PET-OMat-S (machine-learned potential) predicts that trigonal Al4 As1 N1 Sb2 (P3m1) (remark: without LO-TO splitting) has a highest optical phonon frequency at Γ of 668 1/cm.
PET-OMat-S (machine-learned potential) gives rhombohedral Co4 Ni1 Pt2 Ru1 (R-3m) (remark: without LO-TO splitting) a highest optical phonon frequency at Γ of 219 1/cm.
Measurements on MgSiO3 (Pbca) find a highest zone-centre phonon of 1152 cm⁻¹ (60 K, polarised infrared reflectance). r2SCAN predicts that MgSiO3 (Pbca) (remark: without LO-TO splitting) has a highest optical phonon frequency at Γ of 1151 1/cm.
rVV10 predicts that monoclinic C$_{8}$H$_{10}$N$_{2}$O$_{3}$ (Cc) (8 GPa) (remark: doubtful: the cell isn't fully relaxed; without LO-TO splitting) has a highest optical phonon frequency at Γ of 3283 1/cm.
PBEsol predicts that trigonal Mn1 Ru2 (P-3m1) (remark: not the ground state; without LO-TO splitting) has a highest optical phonon frequency at Γ of 253 1/cm.
SevenNet-0 (machine-learned potential) gives ZrW2AlC4 (C2/m) (remark: without LO-TO splitting) a highest optical phonon frequency at Γ of 670 1/cm.
MEAM (force field) gives tetragonal Mn4 Ni5 (I4/mmm) (remark: not the ground state; without LO-TO splitting) a highest optical phonon frequency at Γ of 268 1/cm.
rVV10 gives RePtSe2Te2 (P-3m1) (remark: without LO-TO splitting) a highest optical phonon frequency at Γ of 207 1/cm.
rev-vdW-DF2 predicts that hexagonal Po1 Ti1 (P6$_{3}$/mmc) (remark: without LO-TO splitting) has a highest optical phonon frequency at Γ of 214 1/cm.
GFN1-xTB (tight binding) predicts that monoclinic C5 Si4 Sn1 (Cm) (remark: without LO-TO splitting) has a highest optical phonon frequency at Γ of 833 1/cm.
SevenNet-l3i5 (machine-learned potential) gives tetragonal F1 O3 Pb2 Sc1 (P4/nmm) (remark: without LO-TO splitting) a highest optical phonon frequency at Γ of 526 1/cm.
PET-OMat-S (machine-learned potential) gives tetragonal Ag1 Ba1 Na1 S4 Sn1 (I-4) (remark: without LO-TO splitting) a highest optical phonon frequency at Γ of 330 1/cm.
SevenNet-0+D3(BJ) (machine-learned potential) gives Gd2Zr2O7 (C2/m) (remark: without LO-TO splitting) a highest optical phonon frequency at Γ of 803 1/cm.
PBEsol predicts that HgZnS2 (P63mc) (on the lattice of HgZnSe2) (remark: without LO-TO splitting) has a highest optical phonon frequency at Γ of 267 1/cm.
In the lab, CO2 (alpha-CO2 (cubic), Pa-3) shows a highest zone-centre phonon of 2344 cm⁻¹ (film, 65 K, infrared transmission spectroscopy). r2SCAN+D3(BJ) predicts that orthorhombic CO$_{2}$ (carbon dioxide) (Pbcn) (-2.25% isotropic strain within the (100) plane) (remark: without LO-TO splitting) has a highest optical phonon frequency at Γ of 2410 1/cm.
MACE-MPA-0 (machine-learned potential) gives Zn4CoIr7 (C2) (remark: without LO-TO splitting) a highest optical phonon frequency at Γ of 192 1/cm.